Calculated properties

Formula, Symmetry, Case, experimental value, Theory, Remark, Result
open-framework Si (Si24), -, external pressure of 2 GPa, Si (phase not stated) at ambient pressure: hole mass = 0.16 m_e (smallest effective mass), PBE, -, m_h* (harmonic average over directions) 0.300 m₀
sinoite (Si2N2O), -, under uniaxial strain of -2.4% in the [100] direction, unstrained Si2N2O (Cmc21): static permittivity = 6.17 (dielectric measurement at 1 MHz), LDA, -, static relative permittivity 6.2
rhombohedral Ag1 Li1 Nb1 O6 Ta1, "R3, No. 146", under uniaxial strain of +1% in the [0001] direction, -, PBE, doubtful, electron effective mass 1.74 m₀
tetragonal K1 La1 O4 Ru1, "I4mm, No. 107", +4.5% biaxial strain parallel to (001), -, PBE, -, "N(E_F) 1.207 states/eV per atom; average in-plane normal stress (+ tensile, − compressive) 8.263 GPa"